Sn<sub>2</sub>GeSi [No. 5] (under uniaxial strain of -1.2% in the [100] direction) was studied in DFT-r2SCAN, where its unit-cell parameter a equals 8.486 angstrom, its b lattice parameter equals 8.595 angstrom, its lattice parameter c equals 7.331 angstrom, its theoretical density equals 5.109 g/cc, its average nearest-neighbour interatomic distance equals 2.501 angstrom and its shortest Si–X distance (X in the first shell) equals 2.368 angstrom.
PbTiO<sub>3</sub> [No. 11] (biaxially strained by +1.5% in the (100) plane) was studied in DFT-r2SCAN, where its unit-cell parameter a equals 6.157 angstrom, its b lattice parameter equals 3.898 angstrom, its lattice parameter c equals 6.778 angstrom, its theoretical density equals 6.475 g/cc, its average nearest-neighbour interatomic distance equals 1.917 angstrom and its shortest O–X distance (X in the first shell) equals 1.761 angstrom. In experiments on unstrained PbTiO3 (P4mm), the density is 7.96 g/cm³.
Cs<sub>2</sub>RuZnC<sub>6</sub>N<sub>6</sub> [No. 225] was studied in DFT-HSE06, where its unit-cell parameter a equals 10.65 angstrom, its theoretical density equals 3.238 g/cc and its average nearest-neighbour interatomic distance equals 1.610 angstrom.
Within DFT-r2SCAN, chalcopyrite AgGaS2 [I-42d] (-1.5% biaxial strain in the (001) plane) is found to have a unit-cell parameter a of 5.670 angstrom, a lattice parameter c of 10.62 angstrom, a theoretical density of 4.702 g/cc, an average nearest-neighbour interatomic distance of 2.347 angstrom, a shortest S–X distance (X in the first shell) of 2.283 angstrom and a longest S–neighbour distance in the first coordination sphere of 2.538 angstrom. In experiments on unstrained AgGaS2 (I-42d), a = 5.755 Å. In experiments on unstrained AgGaS2 (chalcopyrite, I-42d), the density is 4.72 g/cm³ (X-ray).
Ga3AlPAs3 [Pmm2] (+1.5% uniaxial strain along [010]) was studied in DFT-r2SCAN, where its unit-cell parameter a equals 3.975 angstrom, its b lattice parameter equals 4.035 angstrom, its lattice parameter c equals 11.14 angstrom, its theoretical density equals 4.572 g/cc, its average nearest-neighbour interatomic distance equals 2.428 angstrom and its shortest As–X distance (X in the first shell) equals 2.446 angstrom.
Sr<sub>2</sub>PdAl<sub>2</sub>Ga [No. 187] was studied in DFT-r2SCAN, where its unit-cell parameter a equals 4.333 angstrom, its lattice parameter c equals 9.649 angstrom, its theoretical density equals 4.290 g/cc and its average nearest-neighbour interatomic distance equals 2.818 angstrom.
Ca8SnGeP2 [I4/mmm] (at 2 GPa) was studied in DFT-r2SCAN, where its unit-cell parameter a equals 6.990 angstrom, its lattice parameter c equals 13.92 angstrom, its theoretical density equals 2.801 g/cc, its average nearest-neighbour interatomic distance equals 3.000 angstrom, its shortest Ca–X distance (X in the first shell) equals 2.988 angstrom and its longest Ca–neighbour distance in the first coordination sphere equals 3.606 angstrom.
cubic perovskite KTaO<sub>3</sub> was studied in DFT-HSE06, where its unit-cell parameter a equals 3.988 angstrom, its theoretical density equals 7.017 g/cc and its average nearest-neighbour interatomic distance equals 2.159 angstrom. Measurements on it find a = 3.988 Å (cubic perovskite) and a density of 7.012 g/cm³ (cubic perovskite).